DFT results

formula; symmetry; case; experiment; method; remark; result
orthorhombic KCoO2; Cmme, No. 67; -2% biaxial strain in the (110) plane; unstrained KCoO2 (P4/nmm): volume = 14.36 Å³/atom (diffraction); PET-OMat-S (machine-learned potential); -; cell volume per atom 14.4 Å^3/atom
GeSi5N8; I-4; +1.5% biaxial strain in the (100) plane; -; PET-OMat-S (machine-learned potential); -; "strain energy 5.216 meV per atom; mean in-plane normal stress in the tension-positive convention 5.420 GPa"
trigonal CdZnTe2; P3m1, No. 156; -; -; LDA; without LO-TO splitting; top zone-centre optical mode 187 cm-1
orthorhombic PbSrSn2O6; Pmm2, No. 25; -; -; GGA-PBEsol; doubtful: it includes the strain energy of another functional's geometry; heat of formation -1.92 eV/atom
SnSi5C6; P3m1; -; -; LDA; -; electron effective mass 0.41 m_e
monoclinic GaAlN2; Pm, No. 6; +0.75% biaxial strain in the (100) plane; -; GGA-PBEsol; -; "unit-cell edge length a 5.050 Å; cell length b 2.947 Å; unit-cell edge length c 7.222 Å; volumetric mass density 5.780 g/cm3; average nearest-neighbor distance ⟨d_NN⟩ 2.053 Å; shortest bond length from Ga to its first coordination sphere 2.072 Å"
trigonal platinum diarsenide; P-3m1, No. 164; started as C2/m; -; MACE-MPA-0 (machine-learned potential); doubtful: it includes the strain energy of another functional's geometry; total energy with respect to the pyrite-type structure 361.7 meV per atom
tetragonal Ag2Cd; I4/mmm, No. 139; -1.5% biaxial strain in the (001) plane; -; GGA-PBEsol; -; lowest zone-centre optic mode frequency (negative when imaginary) 129.3 cm-1
calcite-type ferrous carbonate; -; -0.8% biaxial strain in the (0001) plane; unstrained FeCO3 (calcite type, R-3c): ordered moment = 5 μB (for Fe, neutron diffraction); GGA-PBEsol; -; "electronic DOS in a window of about ±0.2 eV centered on the Fermi energy 0.919 states/eV per atom; spin polarization near E_F -100 %; highest spin magnetic moment among all atomic sites 3.384 μ_B; strain energy 0.975 meV per atom; mean in-plane normal stress in the tension-positive convention -1.999 GPa"
B4 magnesium selenide; -; -; MgSe (Fm-3m): bulk modulus = 62.8 GPa (powder, energy-dispersive X-ray diffraction under pressure); GGA-PBE; -; K_0 45 GPa
orthorhombic W4Ag; Fmmm, No. 69; +2.4% biaxial strain in the (001) plane; -; MACE-MPA-0 (machine-learned potential); -; "strain energy 22.92 meV per atom; mean in-plane normal stress in the tension-positive convention 8.965 GPa"
cubic Ba3GeS4; Pm-3m, No. 221; -; -; B3LYP; -; computed band gap 2.20 eV
TiPtSSe3; P3m1; -; -; optB88-vdW; doubtful: it includes the strain energy of another functional's geometry; heat of formation -0.84 eV/atom
hexagonal hafnium mononitride; P63/mmc, No. 194; -; HfN (Fm-3m): volume = 11.53 Å³/atom (diffraction); r²SCAN; -; cell volume per atom 11.5 Å^3/atom
orthorhombic BaZrGe2Si2; Imm2, No. 44; -; -; GGA-PBE; -; "unit-cell edge length a 3.882 Å; cell length b 3.990 Å; unit-cell edge length c 17.58 Å; volumetric mass density 5.245 g/cm3; average nearest-neighbor distance ⟨d_NN⟩ 2.626 Å"
MoB; I41/amd; -3.6% biaxial strain in the (110) plane; unstrained MoB (I41/amd): volume = 10.23 Å³/atom (diffraction); LDA; -; cell volume per atom 9.5 Å^3/atom
Ba2TaSnO6; P4/mmm; -; -; MACE-MPA-0 (machine-learned potential); -; cell volume per atom 15.3 Å^3/atom
Hf3SiO8; P2/m; at 3 GPa; -; PBE0@PBE; -; computed band gap 5.60 eV
trigonal WRe; P3m1, No. 156; at 16 GPa; -; PET-MAD-S 1.6 (machine-learned potential); -; enthalpy relative to the CsCl-type phase 229.6 meV per atom
alpha-cristobalite silicon dioxide; -; -0.5% uniaxial strain along [001]; unstrained SiO2 (P41212): highest zone-centre phonon = 1196 cm⁻¹ (powder, infrared spectroscopy); non-SCC DFTB (tight binding); without LO-TO splitting; top zone-centre optical mode 1177 cm-1
orthorhombic LiYAgP2; Pmmm, No. 47; +2% uniaxial strain along [010], other dimensions held; -; GGA-PBEsol; -; "average nearest-neighbor distance ⟨d_NN⟩ 2.513 Å; shortest bond length from P to its first coordination sphere 2.214 Å; maximum distance from P to its first-shell neighbors 2.214 Å"
trigonal NbW; P3m1, No. 156; -; -; GGA-PBE; -; electronic DOS in a window of about ±0.2 eV centered on the Fermi energy 0.849 states/eV per atom
rhombohedral PtAuIn2Ge2; R-3m, No. 166; -; -; GGA-PBE; -; cell volume per atom 22.0 Å^3/atom
WMo3; R-3m; -1.2% uniaxial strain along [1-100]; -; PET-MAD-S 1.6 (machine-learned potential); -; "strain energy 1.950 meV per atom; stress along the uniaxial loading direction (positive for tension) -3.289 GPa"
cubic NiPt; Pm-3m, No. 221; on the lattice of NiAl; unstrained Ni0.5Pt0.5 (alloy, Fm-3m): ordered moment = 0.28 μB (for Ni, magnetic diffuse neutron scattering); GGA-PBE; -; "electronic DOS in a window of about ±0.2 eV centered on the Fermi energy 1.472 states/eV per atom; average v_F 3.464 10⁵ m/s; highest spin magnetic moment among all atomic sites 0.000 μ_B"
LaAgTi2O6; P4/mmm; -; -; GGA-PBE; -; lowest zone-centre optic mode frequency (negative when imaginary) -69.86 cm-1
wurtzite magnesium telluride; P63mc, No. 186; +1.2% biaxial strain in the (0001) plane; -; GGA-PBE; -; "strain energy 1.645 meV per atom; mean in-plane normal stress in the tension-positive convention 0.703 GPa"
trigonal Al2AsSb; P3m1, No. 156; -; -; B3PW91; -; computed band gap 1.36 eV
YSc2InN4; Pmm2; -; -; PET-OMAD-S (machine-learned potential); -; heat of formation -1.43 eV/atom
zinc-blende SnGe; -; -; -; GFN1-xTB (tight binding); -; K_0 65 GPa
cubic VPtSi; F-43m, No. 216; -; -; GGA-PBEsol; -; "electronic DOS in a window of about ±0.2 eV centered on the Fermi energy 0.837 states/eV per atom; average v_F 1.635 10⁵ m/s; spin polarization near E_F 94.74 %; highest spin magnetic moment among all atomic sites 0.976 μ_B"
ZrTiO4; Cm; +3% biaxial strain in the (001) plane; -; LDA; -; electron effective mass 0.82 m_e